DFT results

Formula & Space group & measured & Theory & Computed bandgap energy [eV] \\
\hline
Tl$_2$HgSnSe$_4$ & I$\bar{4}$2m & band gap = 1.26 eV & HSE06 & 1.13 \\
Hf3SnO8 & P1 & - & HSE06 & 5.36 \\
CdWN$_2$ & P6$_3$mc & - & r2SCANh & 0.00 \\
ZnMoO$_2$ & R$\bar{3}$m & - & HSE06 & 0.00 \\
HgZnSi$_2$P$_4$ & I$\bar{4}$ & - & HSE06 & 2.22 \\
TiGe$_2$O$_6$ & C2/c & - & r2SCAN+U & 3.88 \\
CuMg$_2$GaSe$_4$ & I$\bar{4}$ & - & DD-r2SCANH with spin-orbit coupling & 2.58 \\
cubic perovskite SrSnO$_3$ & - & SrSnO3 (orthorhombic, Pnma): optical gap = 3.88 eV (powder, UV-Vis reflectance) & QSGW & 5.10 \\